Q: What does r2SCAN meta-GGA give for SrCa2In2Ge (space group No. 63)?
A: The volume is 30.5 Å³ per atom.

Q: What does HSE06+D3 give for InSiTe3 (space group No. 162)?
A: The volume is 31.4 Å³ per atom.

Task: estimate the DFT (PBEsol) result for Ca2CrSbO6 (space group P21/c).
Answer: volume 11.4 Å³ per atom

Q: What does r2SCAN meta-GGA give for RuRh3Co2 (space group No. 156)?
A: The volume is 12.9 Å³ per atom.

Q: What does DFT (PBEsol) give for CuCoS2 (space group No. 166)?
A: The volume is 15.5 Å³ per atom.

Q: What does HSE06 hybrid DFT give for Hf4Bi3Sb5 (space group No. 42)?
A: The volume is 25.0 Å³ per atom.

Task: estimate the r2SCAN meta-GGA result for SnSi3C (space group No. 44).
Answer: volume 18.4 Å³ per atom

Q: What does PET-MAD-S 1.6 (machine-learned potential) give for IrBiSe (space group P213)?
A: The volume is 21.3 Å³ per atom.

Task: estimate the r2SCAN meta-GGA result for BaCaPb (space group No. 129).
Answer: volume 39.8 Å³ per atom

Q: What does DFT (PBEsol) give for Ni2Si (space group I4/mmm)?
A: The volume is 12.1 Å³ per atom.
Experiment gives Ni2Si (P63/mmc) a volume of 10.51 Å³/atom (diffraction).

Task: estimate the EAM (force field) result for ZrAuCu3Ni (space group R3m).
Answer: volume 13.7 Å³ per atom

Task: estimate the DFT (PBEsol) result for Zr2AlSi2 (space group No. 71).
Answer: volume 16.9 Å³ per atom

Q: What does r2SCAN meta-GGA give for SrCa2Ni9 (space group No. 166)?
A: The volume is 14.6 Å³ per atom.

Task: estimate the DFT (PBEsol) result for MgCuP (space group F-43m).
Answer: volume 16.1 Å³ per atom

Q: What does r2SCAN meta-GGA give for Zr2B (space group No. 12)?
A: The volume is 16.9 Å³ per atom.

Q: What does r2SCAN meta-GGA give for BaPdP (space group I41md)?
A: The volume is 24.1 Å³ per atom.

Q: What does r2SCAN meta-GGA give for Pt2Ga2Al (space group No. 164)?
A: The volume is 16.2 Å³ per atom.

Q: What does DFT (PBEsol) give for Ru2Ni3Cu2 (space group No. 160)?
A: The volume is 11.7 Å³ per atom.

Q: What does DFT (PBEsol) give for Ti8MoWRh6 (space group No. 139)?
A: The volume is 14.7 Å³ per atom.

Task: estimate the r2SCAN meta-GGA result for RbCdSbBr6 (space group No. 149).
Answer: volume 38.2 Å³ per atom

Task: estimate the PET-MAD-S 1.6+D3(BJ) (machine-learned potential) result for HfNAt (space group No. 59).
Answer: volume 24.5 Å³ per atom

Task: estimate the r2SCAN meta-GGA result for ordered W0.5Mo0.5Ge2 (space group No. 65).
Answer: volume 15.0 Å³ per atom

Task: estimate the r2SCAN meta-GGA result for KMgZn3Bi3 (space group R3m).
Answer: volume 29.3 Å³ per atom

Q: What does DFT (PBEsol) give for orthorhombic barium orthosilicate?
A: The volume is 15.8 Å³ per atom.
Measurements on it find a volume of 15.84 Å³/atom (diffraction).